Relaxed structures from a DFT study of ZnTe (F-43m) with N on 1.56% of the Te sites (2.8×10²⁰ cm⁻³); periodic array of neutral dopants, at the undoped r2SCAN+rVV10 lattice

They can include metastable forms, forms that only their symmetry keeps from distorting, and reference structures, such as a clean host or a free molecule. Many lattices were held, and may come from another functional.

A doped cell (1 N, 63 Te and 64 Zn atoms), relaxed in r2SCAN on the undoped crystal's lattice:
128
Lattice="0 12.1628 12.1628 12.1628 0 12.1628 12.1628 12.1628 0" pbc="T T T"
Zn 6.08 6.08 -0.001
Zn 9.124 9.124 -0.001
Te 1.52 1.52 1.499
Te 4.556 4.556 1.514
Te 7.602 7.602 1.52
Te 10.647 10.647 1.514
Zn 3.033 0.008 3.029
Zn 0.008 3.033 3.029
Zn 9.124 6.08 3.042
Zn 6.08 9.124 3.042
Te 4.563 1.519 4.559
Te 1.519 4.563 4.559
Te 7.608 4.556 4.566
Te 4.556 7.608 4.566
Te 10.647 7.595 4.566
Te 7.595 10.647 4.566
Te 13.685 10.64 4.559
Te 10.64 13.685 4.559
Zn 6.093 0.008 6.089
Zn 3.043 3.043 6.079
Zn 0.008 6.093 6.089
Zn 6.088 6.088 6.082
Zn 9.116 9.116 6.082
Zn 15.196 9.111 6.089
Zn 12.16 12.16 6.079
Zn 9.111 15.196 6.089
Te 7.623 1.52 7.602
Te 10.741 4.463 7.633
Te 4.563 4.563 7.603
Te 1.52 7.623 7.602
Te 7.602 7.602 7.619
Te 13.683 7.58 7.602
Te 10.64 10.64 7.603
Te 16.726 10.64 7.6
Te 4.463 10.741 7.633
Te 7.58 13.683 7.602
Te 13.683 13.683 7.602
Te 10.64 16.726 7.6
Zn 6.093 3.033 9.115
Zn 9.171 6.032 9.1
Zn 3.033 6.093 9.115
Zn 12.17 9.111 9.115
Zn 6.032 9.171 9.1
Zn 9.111 12.17 9.115
Zn 15.206 12.16 9.125
Zn 12.16 15.206 9.125
Te 10.741 1.552 10.544
Te 13.652 4.463 10.544
Te 1.552 10.741 10.544
Te 4.463 13.652 10.544
Te 7.611 4.557 10.638
Te 4.557 7.611 10.638
Te 10.647 7.592 10.638
Te 16.719 7.595 10.637
Te 7.592 10.647 10.638
Te 13.681 10.64 10.645
Te 19.771 10.648 10.637
Te 10.64 13.681 10.645
Te 16.726 13.685 10.645
Te 7.595 16.719 10.637
Te 13.685 16.726 10.645
Te 10.648 19.771 10.637
Zn 9.171 3.019 12.113
Zn 12.185 6.032 12.113
Zn 3.019 9.171 12.113
Zn 6.032 12.185 12.113
Zn 6.08 6.08 12.161
Zn 9.124 9.124 12.161
Zn 15.203 9.116 12.169
Zn 12.17 12.17 12.174
Zn 18.25 12.163 12.169
Zn 9.116 15.203 12.169
Zn 15.196 15.196 12.174
Zn 12.163 18.25 12.169
Te 10.647 4.557 13.674
Te 7.602 7.602 13.683
Te 13.666 7.602 13.683
Te 4.557 10.647 13.674
Te 10.647 10.647 13.692
Te 16.719 10.648 13.689
Te 7.602 13.666 13.683
Te 13.683 13.683 13.705
Te 19.765 13.7 13.683
Te 10.648 16.719 13.689
Te 16.72 16.72 13.692
Te 13.7 19.765 13.683
Zn 9.124 6.08 15.205
Zn 15.203 6.088 15.197
Zn 6.08 9.124 15.205
Zn 15.211 12.156 15.249
Zn 21.279 12.163 15.197
Zn 6.088 15.203 15.197
Zn 12.156 15.211 15.249
Zn 12.163 21.279 15.197
Zn 12.185 9.171 15.253
Zn 9.171 12.185 15.253
Zn 18.195 15.182 15.253
Zn 15.182 18.195 15.253
Te 10.647 7.611 16.728
Te 7.611 10.647 16.728
Te 19.755 16.72 16.728
Te 16.72 19.755 16.728
Te 13.652 10.741 16.822
Te 10.741 13.652 16.822
Te 16.626 13.714 16.822
Te 13.714 16.626 16.822
Zn 15.211 9.168 18.237
Zn 18.199 12.156 18.237
Zn 9.168 15.211 18.237
Zn 12.156 18.199 18.237
Zn 9.171 9.171 18.266
Zn 18.195 18.195 18.266
Zn 12.538 12.538 18.619
Zn 14.828 14.828 18.619
Te 10.741 10.741 19.733
Te 16.626 16.626 19.733
Te 19.765 19.765 19.748
N 13.683 13.683 19.765
Zn 14.828 12.538 20.91
Zn 12.538 14.828 20.91
Zn 12.156 9.168 21.292
Zn 9.168 12.156 21.292
Zn 18.199 15.211 21.292
Zn 15.211 18.199 21.292
Zn 21.279 18.25 21.284
Zn 18.25 21.279 21.284
Zn 12.156 12.156 24.28
Zn 15.211 15.211 24.28
